Crystal; Symmetry; Case; Theory; Remark; Enthalpy of formation [eV per atom]; lab value
HfTiC2; R-3m, rhombohedral; -; PET-OMat-S (machine-learned potential); -; -0.9; -
yttrium niobate (YNbO4); P2/c, monoclinic; initial space group P2/c; PBEsol; -; -3.3; -
GaAl2BN4; Fmm2, orthorhombic; -; PBE; -; -0.9; -
GePb2C2Sn; P3m1; -; PBE; -; 1.0; -
YTaIBr7; P1, triclinic; -; PBE+D3(BJ); -; -1.5; -
MgTaNbO6; P42nm; -; LDA; doubtful: it includes the strain energy of another functional's geometry; -3.2; -
In2HfSiO7; Cm, monoclinic; -; LDA; doubtful: it includes the strain energy of another functional's geometry; -2.7; -
ZrSiC2; P6_3mc, hexagonal; -; PBEsol; -; 0.0; -
BaPbSn2O6; P4/mmm, tetragonal; -; vdW-DF-cx; doubtful: it includes the strain energy of another functional's geometry; -2.0; -
Co3PtNi8; C2/m; -; PBE; doubtful: it includes the strain energy of another functional's geometry; 0.0; -
Sc2HfO5; Cmc2_1, orthorhombic; -; PBE; -; -3.6; -
SrNiOTe; Cmcm, orthorhombic; -; r2SCAN; doubtful: it includes the strain energy of another functional's geometry; -1.3; -
IrPS; Pmn2_1, orthorhombic; -; PET-MAD-S 1.6+D3(BJ) (machine-learned potential); -; -0.9; -
CsCl-type TaRu; -; -; rSCAN; -; -0.3; -
Tl3BiCl6; Fm-3m, cubic; -; r2SCAN; -; -1.1; -
Mg3CdZn2S6; Pm, monoclinic; -; vdW-DF-cx; -; -1.2; -
TiWAl6; P4/mmm; -; PBEsol; -; -0.3; -
YLaAl2O6; P-3m1; -; MACE-MPA-0+D3(BJ) (machine-learned potential); -; -3.4; -
tantalum nitride (TaN); P6_3mc, hexagonal; -; PBE; doubtful: it includes the strain energy of another functional's geometry; -0.7; TaN (phase not stated): formation enthalpy -1.26 eV/atom (298 K)
Heusler LiRhGa2; -; -; PBEsol; -; -0.6; -
CuGeO2; -; two-dimensional crystal; PBEsol; -; -0.8; -
ZnSc2O4; Fd-3m; -; PBEsol; -; -3.0; -
OsIrTe4; P2/m, monoclinic; -; PBE; doubtful: it includes the strain energy of another functional's geometry; 0.1; -
MnCu2In; Fm-3m; -; PBE; -; 0.1; -
Cd5SSe4; I-4m2, tetragonal; -; WC; -; -0.6; -
PTaO4; Cmmm; -; PBE; -; -1.8; -
Sb2Se3; P61; -; r2SCAN; doubtful: it includes the strain energy of another functional's geometry; -0.2; Sb2Se3 (Pnma): formation enthalpy -128 kJ/mol (at 298.15 K, by direct synthesis calorimetry)
CuCdSn2O4; Amm2, orthorhombic; -; MACE-MPA-0 (machine-learned potential); doubtful: it relaxed to a cell whose proportions differ from the given one's by over 8%; -1.0; -
K2PbIF6; Fm-3m; -; PET-MAD-S 1.6 (machine-learned potential); -; -2.1; -
CdCuB4H16; Cmm2; -; PET-OMat-S (machine-learned potential); -; 0.0; -
BeAu4O6; R-3m, rhombohedral; -; optB88-vdW; -; -0.5; -
InGaSe2; I222; -; LDA; doubtful: it includes the strain energy of another functional's geometry; -0.4; -